DFT results

Calculations on Pd₅PbAs (space group P4/mmm, #123) (-2.4% biaxial strain parallel to (001)) with r2SCAN yield an a-axis lattice constant of 3.945 angstrom, a c lattice constant of 7.423 angstrom, a calculated density of 11.70 g/cc, a mean distance to the closest neighbouring atom of 2.577 angstrom, a minimum first-shell distance around As of 2.491 angstrom and a maximum first-shell bond length around arsenic of 2.491 angstrom.
With r2SCAN, we obtain for GaAl₄AsSb₄ (space group R3m, #160) an a-axis lattice constant of 4.308 angstrom, a c lattice constant of 52.67 angstrom, a calculated density of 4.352 g/cc and a mean distance to the closest neighbouring atom of 2.608 angstrom.
With HSE06+D3, we obtain for Sb₄SSe₃Te₂ (space group R3m, #160) (-2% biaxial strain parallel to (0001)) an a-axis lattice constant of 3.985 angstrom, a c lattice constant of 60.31 angstrom, a calculated density of 6.072 g/cc, a mean distance to the closest neighbouring atom of 2.828 angstrom, a minimum first-shell distance around Se of 2.766 angstrom and a maximum first-shell bond length around selenium of 2.974 angstrom.
With PBEsol, we obtain for NaInSb (space group P1) an a-axis lattice constant of 4.468 angstrom, a lattice constant b of 5.849 angstrom, a c lattice constant of 7.697 angstrom, a calculated density of 4.724 g/cc and a mean distance to the closest neighbouring atom of 2.972 angstrom.
Calculations on CuCo₅ (space group Cmmm, #65) (+1.5% biaxial strain parallel to (100)) with r2SCAN yield an a-axis lattice constant of 3.546 angstrom, a lattice constant b of 10.21 angstrom, a c lattice constant of 3.670 angstrom, a calculated density of 8.955 g/cc, a mean distance to the closest neighbouring atom of 2.441 angstrom and a minimum first-shell distance around Co of 2.406 angstrom.
Calculations on Sr₂Cr₃As₂O₂ (space group I4/mmm, #139) (ferromagnetic) with PBEsol yield an a-axis lattice constant of 3.951 angstrom, a c lattice constant of 18.61 angstrom, a calculated density of 5.868 g/cc and a mean distance to the closest neighbouring atom of 2.312 angstrom. When Sr2Cr3As2O2 (tetragonal Sr2Mn3As2O2-type, I4/mmm) is measured, a = 4.008, c = 18.83 Å (300 K, powder XRD Rietveld refinement).
With HSE06, we obtain for zinc-blende magnesium selenide (space group F4̄3m, #216) an a-axis lattice constant of 5.954 angstrom, a calculated density of 3.251 g/cc, a mean distance to the closest neighbouring atom of 2.578 angstrom, a minimum first-shell distance around Mg of 2.578 angstrom and a maximum first-shell bond length around magnesium of 2.578 angstrom. Experiment gives MgSe (phase not stated) a density of 4.21 g/cm³.
With r2SCAN, we obtain for La₃YSc₂O₆ (space group C2/m, #12) (-1% axial strain in the [001] direction) an a-axis lattice constant of 6.647 angstrom, a lattice constant b of 11.56 angstrom, a c lattice constant of 6.578 angstrom, a calculated density of 4.804 g/cc, a mean distance to the closest neighbouring atom of 2.147 angstrom and a minimum first-shell distance around Y of 2.134 angstrom.
With r2SCAN+D3(BJ), we obtain for Ga₄Se₃S (space group Cm, #8) an a-axis lattice constant of 16.05 angstrom, a lattice constant b of 3.712 angstrom, a c lattice constant of 6.422 angstrom, a calculated density of 4.796 g/cc, a mean distance to the closest neighbouring atom of 2.405 angstrom and a β (conventional cell) of 97.55 degrees.
Calculations on C₁₉H₁₅NO₆S₄ (space group P1̄, #2) (under an applied pressure of 0.5 GPa) with rVV10 (remark: doubtful) yield an a-axis lattice constant of 8.407 angstrom. As measured, C19H15NO6S4 (P-1) has a = 8.796, b = 9.291, c = 13.986 Å (single crystal, 300 K, single-crystal X-ray diffraction, on the paper's own axes).
With r2SCAN, we obtain for perovskite SrBiO₃ (+3% biaxial strain parallel to (010)) an a-axis lattice constant of 6.136 angstrom, a lattice constant b of 5.977 angstrom, a c lattice constant of 10.69 angstrom, a calculated density of 7.120 g/cc, a mean distance to the closest neighbouring atom of 2.239 angstrom and a minimum first-shell distance around Bi of 2.131 angstrom. Experiment gives SrBiO3 (P21/c) a = 5.948 Å (diffraction refinement in P21/n, on the paper's own axes).
With PBEsol, we obtain for Fe₂Co₃PdNi₂ (space group Cmmm, #65) an a-axis lattice constant of 7.133 angstrom, a lattice constant b of 7.166 angstrom, a c lattice constant of 3.499 angstrom, a calculated density of 9.512 g/cc and a mean distance to the closest neighbouring atom of 2.473 angstrom.